{"formula": "La3LuCu4O4", "sg": "#107", "xc": "SevenNet-l3i5 (machine-learned potential)", "formation energy [eV per atom]": -1.8}
{"formula": "Sn2GeSi5", "sg": "Pm", "xc": "DFT (PBEsol)", "bulk modulus [GPa]": 70}
{"formula": "Y2PdAg", "sg": "Fm-3m", "xc": "DFT (PBEsol)", "elastic constant C44 [GPa]": 32.83, "Poisson's ratio (Hill average)": 0.346, "longitudinal speed of sound in a polycrystal [km/s]": 4.133, "transverse speed of sound in a polycrystal [km/s]": 2.003, "elastic Debye temperature [K]": 239.8}
{"formula": "L12 PdCu3", "sg": "#221", "case": "under 3 GPa", "xc": "LDA (VWN)", "calculated band gap [eV]": 0.0, "measured": "PdCu3 (Fm-3m) at ambient pressure: band gap = 0 eV (a metal, no gap)"}
{"formula": "NaLi2Sb", "sg": "Fm-3m", "xc": "hybrid DFT (HSE06)", "calculated band gap [eV]": 1.2}
{"formula": "BaAu2P4", "sg": "#139", "xc": "DFT (PBEsol)", "bulk modulus [GPa]": 86}
{"formula": "FeMnNi", "sg": "#107", "case": "at the lattice parameters of FePdNi", "xc": "DFT (r2SCAN)", "net magnetic moment [μB per atom]": 2.4}
{"formula": "CsRbLi4Cl6", "sg": "#12", "xc": "DFT (PBEsol)", "bulk modulus [GPa]": 24}
{"formula": "Pb2GeSe2Te", "sg": "#156", "case": "at the lattice parameters of Pb2SnSe2Te", "xc": "DFT (PBEsol)", "remark": "without LO-TO splitting", "highest zone-center phonon frequency [cm⁻¹]": 152}
{"formula": "NiPtAl2", "sg": "#123", "case": "at the lattice parameters of RuPtAl2", "xc": "optPBE-vdW", "remark": "without LO-TO splitting", "highest zone-center phonon frequency [cm⁻¹]": 297}
{"formula": "scheelite-type CaMoO4", "sg": "I41/a", "case": "-0.5% biaxial strain in the (110) plane", "xc": "hybrid DFT (HSE06)", "remark": "without LO-TO splitting", "highest zone-center phonon frequency [cm⁻¹]": 928, "measured": "unstrained CaMoO4 (I41/a): highest zone-centre phonon = 879 cm⁻¹ (spontaneous Raman)"}
{"formula": "Bi2OS2", "sg": "#129", "case": "(110) biaxial strain, ε = -3%", "xc": "rVV10", "volume [Å³ per atom]": 22}
{"formula": "MgPo", "sg": "F-43m", "xc": "DFT (r2SCAN)", "calculated band gap [eV]": 1.7}
{"formula": "Ca2CuSi", "sg": "Fm-3m", "case": "on the lattice of Ca2AgSi", "xc": "vdW-DF-cx", "density of states within about 0.2 eV of the Fermi level [states/eV per atom]": 0.459, "mean Fermi velocity [10⁵ m/s]": 5.078}
{"formula": "Sr2Pt2InSi", "sg": "P4mm", "xc": "DFT (r2SCAN)", "density of states within about 0.2 eV of the Fermi level [states/eV per atom]": 0.638, "Drude plasma energy (mean over directions) [eV]": 4.247, "Drude plasma energy (in the basal plane) [eV]": 4.772, "Drude plasma energy (along c) [eV]": 2.926, "resistivity times mean free path, ρλ (mean over directions) [10⁻¹⁶ Ω m²]": 15.07, "resistivity times mean free path, ρλ (in the basal plane) [10⁻¹⁶ Ω m²]": 12.12}
{"formula": "Ag2CuAsO4", "sg": "#1", "xc": "DFT (r2SCAN)", "calculated smallest direct gap [eV]": 0.857}
{"formula": "BAl2N3", "sg": "#9", "case": "(100) biaxial strain, ε = +1%", "xc": "PET-MAD-S 1.6 (machine-learned potential)", "volume [Å³ per atom]": 9}
{"formula": "ZrVS3Se", "sg": "#156", "xc": "SCAN+rVV10", "net magnetic moment [μB per atom]": 0.2}
{"formula": "CoNiCu8", "sg": "#10", "xc": "PBEsol+SOC", "density of states within about 0.2 eV of the Fermi level [states/eV per atom]": 0.608, "largest spin moment on one atom [μB]": 1.526, "largest orbital moment on one atom, in size [μB]": 0.106}
{"formula": "TiTa2Al4", "sg": "#139", "xc": "hybrid DFT (HSE06)", "volume [Å³ per atom]": 17}
{"formula": "CsRbV2N4", "sg": "F-43m", "xc": "hybrid DFT (HSE06)", "lattice constant a [Å]": 8.236, "density [g/cm³]": 4.473, "mean distance to the nearest neighbour [Å]": 2.191, "shortest distance from Cs to its first shell of neighbours [Å]": 3.415, "longest distance from Cs to its first shell of neighbours [Å]": 3.566}
{"formula": "Ta3Nb3As3Sb2P", "sg": "#5", "xc": "PET-OMat-S (machine-learned potential)", "formation energy [eV per atom]": -0.4}
{"formula": "SrMg2H6", "sg": "#123", "case": "under 16 GPa", "xc": "DFT (r2SCAN)", "volume [Å³ per atom]": 10}
{"formula": "ScCdNi4", "sg": "#216", "xc": "DFT (r2SCAN)", "remark": "without LO-TO splitting", "highest zone-center phonon frequency [cm⁻¹]": 344}
{"formula": "Ca2Ga3Ge", "sg": "Cm", "xc": "DFT (LDA)", "formation energy [eV per atom]": -0.5}
{"formula": "ScTiInAl", "sg": "#139", "case": "at the lattice parameters of ZrScInAl", "xc": "hybrid DFT (HSE06)", "net magnetic moment [μB per atom]": 0.5}
{"formula": "KNa2TlCl4", "sg": "#10", "xc": "HSE03", "elastic Debye temperature [K]": 196.9}
{"formula": "TaW3", "sg": "Immm", "case": "+2% biaxial strain in the (001) plane", "xc": "DFT (r2SCAN)", "remark": "without LO-TO splitting", "highest zone-center phonon frequency [cm⁻¹]": 210}
{"formula": "MgAl2Se4", "sg": "#121", "xc": "DFT (LDA)", "remark": "doubtful: it includes the strain energy of another functional's geometry", "formation energy [eV per atom]": -0.9}
{"formula": "BaAuBSe3", "sg": "#12", "case": "under 6 GPa", "xc": "hybrid DFT (HSE06)", "lowest optical phonon at the zone centre (negative if imaginary) [cm⁻¹]": 23.83}
{"formula": "Hf4NiGe", "sg": "I422", "xc": "DFT (PBEsol)", "elastic constant C44 [GPa]": 57.40, "Drude plasma energy (mean over directions) [eV]": 3.105, "Drude plasma energy (in the basal plane) [eV]": 2.757, "Drude plasma energy (along c) [eV]": 3.704, "resistivity times mean free path, ρλ (mean over directions) [10⁻¹⁶ Ω m²]": 13.38, "resistivity times mean free path, ρλ (in the basal plane) [10⁻¹⁶ Ω m²]": 14.69}
{"formula": "CuInW2O8", "sg": "#15", "xc": "hybrid DFT (HSE06)", "volume [Å³ per atom]": 12, "measured": "volume = 11.68 Å³/atom (diffraction)"}